Calculated properties

[DFT (PBEsol)] Cs2PdS2 (Immm, #71): bulk modulus = 35 GPa
[AM05] TaVSi2P2 (P4mm, #99): density of states within about 0.2 eV of the Fermi level = 0.260 states/eV per atom
[DFT (r2SCAN)] YTiInAl (P4mm, #99) (remark: not the ground state): density of states within about 0.2 eV of the Fermi level = 0.468 states/eV per atom, mean Fermi velocity = 3.521 10⁵ m/s, spin polarisation near the Fermi level = 5.42 %
[DFT (PBEsol)] SnHg3S4 (P-43m, #215) (remark: doubtful): mean electronic relative permittivity = 10.45, long-wavelength refractive index (mean over directions) = 3.233
[PET-OMAD-S+D3(BJ) (machine-learned potential)] Cu4Zr2Se5S (Cm): transverse speed of sound in a polycrystal = 2.145 km/s, elastic Debye temperature = 269.6 K
[hybrid DFT (HSE06)] Cs3SeO4H (P-43m, #215): calculated smallest direct gap = 4.099 eV
[PET-MAD-S 1.6 (machine-learned potential)] α-Hf, -0.5% biaxial strain in the (10-10) plane: energy relative to the unstrained cell = 0.613 meV/atom, mean in-plane stress, positive in tension = -0.855 GPa
[hybrid DFT (HSE06)] Ag4CuAu3Sb4 (I-42m, #121): density of states within about 0.4 eV of the Fermi level = 0.260 states/eV per atom
[rSCAN] Ta4AlSi (I422, #97): density of states within about 0.2 eV of the Fermi level = 0.576 states/eV per atom
[PBEsol+SOC] Ti2Pd3 (C2/m): density of states within about 0.2 eV of the Fermi level = 1.018 states/eV per atom
[DFT (r2SCAN)] NaBiTi2O6 (R3, #146), on the lattice of NaBiHf2O6 (remark: without LO-TO splitting): top optical phonon = 777 cm⁻¹
[DFT (r2SCAN)] L12 ZnPt3: volume = 15 Å³ per atom [expt.: volume 14.75 Å³/atom (diffraction)]
[WC] HfAg2Au (I4/mmm, #139): density of states within about 0.2 eV of the Fermi level = 0.531 states/eV per atom, mean Fermi velocity = 4.705 10⁵ m/s
[DFT (PBEsol)] In7Sn2 (P-31m), +0.8% biaxial strain in the (11-20) plane: energy relative to the unstrained cell = 0.623 meV/atom, mean in-plane stress, positive in tension = 0.597 GPa
[DFT (PBEsol)] HgTe (Pmmn, #59): volume = 37 Å³ per atom [expt.: HgTe (F-43m): volume 33.70 Å³/atom (diffraction)]
[hybrid DFT (HSE06)] Pb2SnSTe2 (P3m1, #156), +0.8% biaxial strain in the (0001) plane: volume = 31 Å³ per atom